First-principles data

compound  symmetry  case  functional  remark  result  expt.
Cd3Hg3SeS2Te3  Cm  -  PET-OMat-S (machine-learned potential)  -  enthalpy of formation -0.30 eV per atom  -
chalcopyrite copper indium diselenide(1 1 0) slab  I-42d  4.1 Å thin film  PBEsol  -  specific surface energy 0.36 J m⁻²  -
copper chromium disulfide  R3m  neutral interstitial sulfur, 28-atom cell, chemical potentials of the pure elements  PBEsol  -  energy of formation 1.62 eV  -
TaSiC2(11-20) slab  P3m1  6.4 Å thin film  PBE  -  near-Fermi-level density of states (DOS, window half-width ≈ 0.2 eV) 0.281 states/eV per atom  -
boron subphosphide  R-3m  -  PBEsol  -  volume per atom 8.7 Å^3/atom  -
orthorhombic PtSi  Pnma  Ag substituting for Pt, 6.25% Ag  PBEsol  -  near-Fermi-level density of states (DOS, window half-width ≈ 0.4 eV) 0.257 states/eV per atom  -
aluminum indium gallium arsenide (AlIn3Ga2As6)  P1  -  PBEsol  -  ρ 5.245 g/cm^3; mean nearest-neighbour (NN) spacing 2.496 Å; cell parameter a 7.191 Å; b 7.195 Å; unit cell dimension c 7.196 Å; mean interatomic distance between indium and its 4 nearest neighbouring atoms 2.622 Å  -
Ti2Ru3RhAl2  P4/mmm  Pd substituting for Rh, 1 in 4  PBEsol  -  cell parameter a 3.043 Å; unit cell dimension c 11.97 Å; ⟨d_NN⟩ (dopant site, 14-fold coordination) 2.845 Å; per-atom volume change ΔV/V_0 0.401 %  -
tungsten molybdenum carbide (WMo2C3)  P-6m2  neutral nitrogen at an interstitial site, 24-atom supercell  PBEsol  -  near-Fermi-level density of states (DOS, window half-width ≈ 0.4 eV) 0.187 states/eV per atom  -
ordered In0.5Ga0.5As  -  (100) thin film, ~12 Å thick ({11-20} of the parent hexagonal lattice), outermost As replaced by N  PBEsol  -  ionization potential 4.93 eV  -
zirconium mononitride  P63/mmc  neutral zirconium vacancy, biaxially strained by +1.5% in the (0001) plane, cell of 36 atoms  rSCAN  -  near-Fermi-level density of states (DOS, window half-width ≈ 0.4 eV) 0.257 states/eV per atom  -
ThGeTe(1 0 0) slab  I4/mmm  4.2 Å thin film  r2SCAN+SOC  doubtful  near-Fermi-level density of states (DOS, window half-width ≈ 0.2 eV) 0.735 states/eV per atom  -
NbWMo2Se8  Pmm2  Sb substituting for Se (site 1 of 4), 1 in 16  optB86b-vdW  doubtful: it includes the strain energy of another functional's geometry  substitution energy E_sub 1.85 eV  -
AuAsP2Se7  C2  nanosheet, 2 layers thick  GLLB-SC  -  theoretical minimum direct energy gap 0.629 eV  -
tetragonal thallium indium ditelluride  I4/mcm  -  r2SCAN  -  cell parameter a 8.658 Å; unit cell dimension c 7.280 Å  a = 8.494 Å
Cu3Au-type Ni3Pt(1 1 1) slab  -  4.2 Å thin film  PBE  -  work function φ 5.18 eV  -
ordered Hf0.5Zr0.5N(0 1 0) slab  C2/m  8.1 Å thin film  PBE  -  work function φ 3.33 eV  -
ordered Cd0.75Zn0.25S  P-43m  neutral sulfur vacancy, 32-atom supercell  PBEsol  -  avg. 1NN radial relaxation around the defect (+ outward, − inward) -0.257 Å; maximum change in position of a host atom 0.565 Å  -
strontium copper antimonide (SrCu2Sb2)  P4/nmm  (1 0 0) face, 4.6 Å thin film  PET-OMat-S (machine-learned potential)  -  specific surface energy 0.49 J m⁻²  -
ordered Ta0.5Nb0.5WSi4(0 1 0) slab  Cmm2  8.0 Å thin film  PBEsol  -  work function φ 4.34 eV  -
Cs2ClBr  P4/mmm  neutral Cl interstitial, under +1.2% of biaxial strain in the (001) plane, 32-atom cell  PBEsol  -  maximum change in position of a host atom 0.708 Å  -
ordered MoSe0.5S1.5  -  nanosheet  HSE06  doubtful  electron affinity χ 3.59 eV  -
Ni-Fe compound NiFe  P-6m2  (11-20) face, 3.7 Å thin film  EAM (force field)  -  specific surface energy 1.85 J m⁻²  -
Li2AuGe  F-43m  Ag substituting for Au, 1 in 8  r2SCAN  -  near-Fermi-level density of states (DOS, window half-width ≈ 0.4 eV) 0.240 states/eV per atom  -
Au-Ni-Pd-Sn compound AuNiPdSn  P3m1  (11-20) face, 8.0 Å thin film  WC  doubtful  near-Fermi-level density of states (DOS, window half-width ≈ 0.2 eV) 0.535 states/eV per atom  -
HfCoNiSi2  I-4m2  (100) surface, 3.7 Å film  RPBE  doubtful: it includes the strain energy of another functional's geometry  specific surface energy 2.11 J m⁻²  -
SnGeSc2Te5  Cm  -  PBE  -  directional harmonic mean hole mass ⟨1/m_h*⟩⁻¹ 0.213 mₑ; maximum phonon frequency at Γ (simulation cell) 208.8 cm^-1  -
Li3Na3Cl4I2  P2/m  neutral chlorine vacancy (site 2 of 2), 24-atom supercell  r2SCAN+rVV10  -  total spin moment m_s of the cell 1 μB; largest atomic spin magnetic moment 0.022 μB  -
chalcopyrite CuInS2  I-42d  (110) surface, 7.9 Å film  WC  -  specific surface energy 0.55 J m⁻²  -
Bi3Sb3Se2STe6  Cm  -  MACE-MPA-0+D3(BJ) (machine-learned potential)  -  enthalpy of formation -0.27 eV per atom  -
Ni-In compound Ni2In3  P-3m1  (0001) face, 16.1 Å thin film  PBEsol  doubtful: it includes the strain energy of another functional's geometry  specific surface energy 1.36 J m⁻²  -
Ruddlesden–Popper V2Sr3O7  I4/mmm  nitrogen replacing oxygen (site 3 of 3), dopant: N, 7.14%  LDA  doubtful: the average over energy may be far from the value at the Fermi level itself, and can even change the other way  near-Fermi-level density of states (DOS, window half-width ≈ 0.4 eV) 0.269 states/eV per atom  -